{"formula": "Cu3Au-type Ni₃Sn", "xc": "r2SCAN", "cell volume per atom [Å^3/atom]": 12.6, "experimental value": "volume 13.03 Å³/atom (diffraction)"}
{"formula": "NOTa", "sg": "I4₁md", "case": "-3% biaxial strain in the (001) plane", "xc": "HSE06+BSE", "index of refraction at 589 nm (excitons included)": 2.773}
{"formula": "Co₉Ta₂Ti", "sg": "P3̄m1", "case": "+3% biaxial strain in the (0001) plane", "xc": "PBEsol", "near-Fermi-level density of states (DOS, window half-width ≈ 0.4 eV) [states/eV per atom]": 1.306, "E_strain [meV/atom]": 33.53, "average in-plane stress (tensile positive) [GPa]": 14.62}
{"formula": "Mg6La4LiAg", "sg": "Fmm2", "xc": "HSEsol", "cell volume per atom [Å^3/atom]": 26.7}
{"formula": "B₂CoMo₂", "sg": "Immm", "case": "+1% biaxial strain in the (001) plane", "xc": "PBEsol", "calculated E_gap [eV]": 0.00}
{"formula": "CsEuS₂", "sg": "P6₃/mmc", "xc": "HSE06", "largest atomic spin magnetic moment [μB]": 6.008}
{"formula": "ordered In₀.₇₅Ga₀.₂₅As₀.₂₅Sb₀.₇₅", "sg": "Pm", "xc": "PET-OMat-S (machine-learned potential)", "lowest zone-centre optic mode frequency (negative when imaginary) [cm⁻¹]": 24.03}
{"formula": "lanthanum disilicide", "sg": "I4₁/amd", "case": "on the lattice of YSi2", "xc": "PET-OMat-S (machine-learned potential)", "remark": "without LO-TO splitting", "maximum zone-center phonon frequency (no LO-TO splitting) [cm⁻¹]": 425}
{"formula": "lithium aluminum disulfide", "sg": "P6₃/mmc", "xc": "r²SCAN+D4", "directional harmonic mean hole mass ⟨1/m_h*⟩⁻¹ [m_0]": 0.842}
{"formula": "Sn2PtS4Se2", "sg": "C2/m", "case": "-0.5% biaxial strain in the (100) plane", "xc": "rVV10", "lowest zone-centre optic mode frequency (negative when imaginary) [cm⁻¹]": 51.62}
{"formula": "La₃LuO₆", "sg": "P3m1", "case": "+2.4% uniaxial strain along [0001]", "xc": "PBEsol", "cell volume per atom [Å^3/atom]": 15.3}
{"formula": "ordered MgS₀.₅Se₀.₅", "sg": "P4̄m2", "xc": "M05", "calculated E_gap [eV]": 5.32}
{"formula": "Sb3Ga2PAs4", "sg": "Imm2", "xc": "PET-OMat-S (machine-learned potential)", "remark": "without LO-TO splitting", "maximum zone-center phonon frequency (no LO-TO splitting) [cm⁻¹]": 294}
{"formula": "Au₂BiCuSe₄", "sg": "I4̄2m", "xc": "SevenNet-0 (machine-learned potential)", "cell volume per atom [Å^3/atom]": 26.8}
{"formula": "Li2SnO3", "sg": "Cmmm", "case": "-1.2% uniaxial strain along [100]", "xc": "PET-OMat-S (machine-learned potential)", "E_strain [meV/atom]": 1.073, "longitudinal stress in uniaxial tension (+) or compression (−) [GPa]": -2.708}
{"formula": "HHfIO", "sg": "R3̄m", "xc": "r²SCAN+D3(BJ)", "D_calc [g cm⁻³]": 8.535, "average nearest-neighbor distance [Å]": 2.308, "a-axis length [Å]": 3.621, "c [Å]": 33.15, "mean bond length between the Hf site and its 7 nearest neighbours [Å]": 2.156}